Calculated properties

Calculations on CoPt3Cu5 (space group Fmm2) with MACE-MPA-0 (machine-learned potential) yield an average volume per atom of 13.3 Å³/atom. Calculations on Fe4Ni5PtCu2 (space group I4/mmm) with EAM (force field) yield an average volume per atom of 11.5 Å³/atom. Calculations on W2OsTe4 (space group P-1) with PET-OMAD-S (machine-learned potential) yield an average volume per atom of 24.9 Å³/atom. With DFT (r2SCAN), we obtain for B2CS (space group I-42d) an average volume per atom of 8.8 Å³/atom. Calculations on Cd2Hg2SSe3 (space group Amm2) with hybrid DFT (HSE06) yield an average volume per atom of 28.4 Å³/atom. With hybrid DFT (HSE06), we obtain for Ba2TeH2 (space group I4/mmm) an average volume per atom of 26.8 Å³/atom. Calculations on ThNiPb (space group F-43m) with r2SCAN+rVV10 yield an average volume per atom of 23.9 Å³/atom. Calculations on Rb2Cd2OSe2 (space group P-1) with DFT (r2SCAN) yield an average volume per atom of 27.4 Å³/atom. Calculations on Au2AgZn4 (space group C2/m) with PET-OMat-S (machine-learned potential) yield an average volume per atom of 17.3 Å³/atom. With DFT (r2SCAN), we obtain for PtZn4Ag4 (space group Cm) an average volume per atom of 15.6 Å³/atom. Calculations on Mn2Ga2Sn (space group P-3m1) with optPBE-vdW yield an average volume per atom of 17.3 Å³/atom. Calculations on Rb2Pt3S4 (space group Fmmm) with r2SCAN+rVV10 yield an average volume per atom of 24.4 Å³/atom. Measurements on it find a volume of 25.59 Å³/atom (diffraction). With PET-OMAD-S (machine-learned potential), we obtain for IrGe (space group Pnma) an average volume per atom of 15.4 Å³/atom. In the lab, it shows a volume of 15.37 Å³/atom (diffraction). With r2SCAN+D3(BJ)-ATM, we obtain for La3AgAu (space group Cmcm) an average volume per atom of 28.4 Å³/atom. With PET-OMat-S (machine-learned potential), we obtain for Ta2WB2 (space group P4/mbm) an average volume per atom of 12.3 Å³/atom. With DFT (r2SCAN), we obtain for Ta2Ti3Nb4 (space group Fmmm) an average volume per atom of 17.7 Å³/atom. Calculations on CaRu2Ga3 (space group Cmcm) with DFT (r2SCAN) yield an average volume per atom of 18.0 Å³/atom. Calculations on AuCu2Sn4 (space group R-3m) with DFT (r2SCAN) yield an average volume per atom of 21.2 Å³/atom. Calculations on AuN2Se (space group P-1) with PET-OMat-S+D3(BJ) (machine-learned potential) (remark: doubtful: it relaxed to a cell whose proportions differ from the given one's by over 8%) yield an average volume per atom of 23.8 Å³/atom. With DFT (PBEsol), we obtain for MnNi2Ga3 (space group P4/mmm) an average volume per atom of 12.1 Å³/atom. With DFT (PBEsol), we obtain for SrMg4Ga2 (space group Cmmm) an average volume per atom of 23.4 Å³/atom. With SevenNet-l3i5 (machine-learned potential), we obtain for infinite-layer PrNiO2 an average volume per atom of 13.1 Å³/atom. With DFT (r2SCAN), we obtain for Co2Cu3NiAl6 (space group Pm) an average volume per atom of 12.1 Å³/atom. With DFT (PBEsol), we obtain for Ca6VS7O (space group I4mm) an average volume per atom of 22.4 Å³/atom.